First-principles data

crystal & symmetry & case & method & remark & result & lab value \\
\hline
monoclinic CoIr$_{7}$Ti$_{4}$ & #12 & in the Sc$_{4}$Ir$_{7}$Co lattice & DFT (PBEsol) & - & average nearest-neighbor distance 2.631 Å; ⟨d⟩ from the Ti site to its 16 NNs 3.044 Å & - \\
rhombohedral Zn$_{6}$Se$_{5}$Te & #146 & - & DFT-LDA & - & calculated band-gap energy 1.15 eV & - \\
tetragonal Ga$_{8}$CoY$_{2}$ & #123 & - & DFT-LDA & - & atomic volume 16.8 Å^3/atom & - \\
tetragonal YScN$_{2}$ & #123 & - & PET-MAD-S 1.6 (machine-learned potential) & - & E$_{f}$ -2.02 eV per atom & - \\
monoclinic SnAg$_{3}$P$_{7}$ & #11 & under biaxial strain of +3% in the (001) plane & HSE06@PBE & - & calculated direct gap E$_{g}$,dir 1.314 eV & - \\
α-Ta$_{2}$C & - & under biaxial strain of +2.4% in the (0001) plane & DFT (PBEsol) & - & atomic volume 14.1 Å^3/atom & unstrained Ta2C (P-3m1): volume = 13.77 Å³/atom (293 K, diffraction) \\
Sb4Se3Te3 & Pmn21 & -0.5% biaxial strain in the (010) plane & PET-MAD-S 1.6+D3(BJ) (machine-learned potential) & - & atomic volume 30.4 Å^3/atom & - \\
hexagonal AlBNAs & #187 & - & PET-MAD-S 1.6+D3(BJ) (machine-learned potential) & doubtful: it relaxed to a cell whose proportions differ from the given one's by over 8% & atomic volume 15.8 Å^3/atom & - \\
Be2TaVB2 & P-6m2 & - & DFT (PBEsol) & - & E$_{f}$ -0.60 eV per atom & - \\
cubic ordered KTa$_{0.5}$Nb$_{0.5}$O$_{3}$ & #225 & - & MS2 & - & calculated direct gap E$_{g}$,dir 1.924 eV & - \\
orthorhombic Mo$_{2}$WTa$_{2}$ & #69 & under biaxial strain of +3% in the (001) plane & DFT (PBE) & - & calculated band-gap energy 0.00 eV & - \\
rhombohedral AsSbSeTe$_{2}$ & #160 & - & r²SCAN0 & doubtful: the step to a band edge, which was taken from another method's bands, may not hold here & calculated band-gap energy 0.82 eV & - \\
Sb$_{2}$Te$_{3}$ & - & nanosheet, uniaxially strained in-plane by +2%, normal to a shortest lattice vector & DFT-LDA & - & conduction-band effective mass 0.10 m0 & - \\
orthorhombic Pt$_{2}$Co$_{3}$Fe$_{3}$ & #47 & uniaxial strain ε = +1.5% along [100] & DFT (PBEsol) & - & cell length a 3.665 Å; cell length b 3.622 Å; lattice parameter c 7.303 Å; calculated density 12.58 g/cm3; average nearest-neighbor distance 2.550 Å; min. Pt–1NN distance 2.560 Å & - \\
tetragonal CeOCl & #129 & - & HSE06 hybrid DFT & - & maximum local spin moment 0.979 μ_B & - \\
Cs2Pb2ClBr5 & Fmm2 & -1.6% biaxial strain in the (010) plane & SevenNet-l3i5 (machine-learned potential) & - & atomic volume 40.1 Å^3/atom & - \\